MgSrO2 [Pnma, no. 62]; DFT-HSE06; theoretical bandgap energy: 5.28 eV
Pd5Ge [C2/m, no. 12]; DFT-r2SCAN; theoretical bandgap energy: 0.00 eV
PbBe15Se8S8 [Fmm2]; DD-RSH-CAM with spin-orbit coupling; theoretical bandgap energy: 2.11 eV
Zn2GeO4 [Pnma, no. 62]; DFT-HSE06; theoretical bandgap energy: 4.04 eV; vs lab value: Zn2GeO4 (R-3): band gap = 4.68 eV
Tm2BaO4 [Cmcm, no. 63]; DFT-r2SCAN (remark: 4f levels left out); theoretical bandgap energy: 3.45 eV
LiSiB [F-43m, no. 216]; DFT-HSE06; theoretical bandgap energy: 0.67 eV
Sc17Cu18YO36 [P-3m1, no. 164]; r²SCANh; theoretical bandgap energy: 3.37 eV
Ba3V2O8 [R-3m]; DFT-HSE06; theoretical bandgap energy: 5.40 eV; vs lab value: band gap = 3.8 eV (powder, diffuse reflectance)
Bi2Y2K2S [I4/mmm, no. 139]; DFT-HSE06; theoretical bandgap energy: 0.00 eV
Mg2SnSe4 [Pnma]; DFT-HSE06; theoretical bandgap energy: 2.37 eV
MgCdSn2S6O24 [R3, no. 146]; r²SCANh; theoretical bandgap energy: 4.73 eV
α-AlBaF5; DD-r²SCANH with spin-orbit coupling; theoretical bandgap energy: 13.54 eV